1. Bi₂HfO₄Se in P4/nbm: r²SCAN+rVV10 formation energy -2.1 eV/atom
2. LuPt2In in Fm-3m: GGA-PBE formation energy -0.9 eV/atom
3. MgZnO₂ in Pna2₁: GGA-PBE density 4.12 g/cm³, energy above competing phases 26 meV/atom, cohesive energy 4.24 eV/atom
4. Mn₇Zr₂S₁₁ in C2/m: r²SCAN+rVV10 (remark: the magnetic order is undecided) largest atomic moment 4.29 μB, magnetisation 0.15 T, lead of parallel spins over the best other order -90 meV per magnetic atom
5. rutile-type MnF₂: PBE0 band gap by PBE0 5.56 eV; vs measured: band gap 9.0 eV (rutile)
6. Mg(OH)₂ in P31m: r²SCAN+rVV10 volume 8 Å³/atom; vs measured: Mg(OH)2 (P-3m1): volume 8.15 Å³/atom (diffraction)
7. Ag₂NiO₂ in C2/m: GGA-PBE formation energy -0.4 eV/atom
8. NaPdTiCl₇ in C2/m: r²SCAN+U calculated least direct gap 1.57 eV
9. NiMn2F6 in P-31m: r2SCAN meta-GGA density 4.38 g/cm³, energy above competing phases 47 meV/atom, cohesive energy 4.45 eV/atom
10. Cs₂PuF₆ in P3̄m1: r2SCAN meta-GGA (remark: the magnetic order is undecided) largest atomic moment 3.51 μB, magnetisation 0.25 T, lead of parallel spins over the best other order 0.0 meV per magnetic atom
11. Be₂PO₂F₅ in Cm: GGA-PBE volume 25 Å³/atom
12. HfMnRh₂ in Fm3̄m: GGA-PBEsol volume 15 Å³/atom
13. Zr₅Sb₄ in P6₃/mcm: r2SCAN meta-GGA mass that the first step takes up as F2 8.1 %
14. Cs2CuMnF6 in P42/mnm: r²SCAN+U density 5.20 g/cm³, energy above competing phases 19 meV/atom
15. Ba(AsF₆)₂ in P4̄m2: r²SCAN+rVV10 net magnetic moment 0.0 μB/atom
16. Ca₂VN₃ in C2/c: r2SCAN meta-GGA calculated band gap 2.0 eV
17. MgAuF5 in P-1: r2SCAN meta-GGA density 5.50 g/cm³, energy above competing phases 17 meV/atom, cohesive energy 3.67 eV/atom
18. CrNi3Si4 in R3: GGA-PBE formation energy -0.4 eV/atom
19. RbCuF4 in I4/mcm: GGA-PBE volume 19 Å³/atom
20. NaCuS2 in C2/m: HSE06 hybrid DFT density 2.95 g/cm³, energy above competing phases 95 meV/atom
21. Tm₂MgSe₄ in Fd3̄m: HSEsol density 6.07 g/cm³, energy above competing phases 5 meV/atom
22. RbBaI3 in Cmcm: r2SCAN meta-GGA formation energy -1.9 eV/atom
23. MnCu₄Te₂ in R3̄m: r²SCAN+rVV10 volume 18 Å³/atom
24. BeGeN₂ in Pna2₁: HSE06 hybrid DFT calculated band gap 5.1 eV; vs measured: BeGeN2 (Pmc21): band gap 4.9 eV (powder, diffuse reflectance)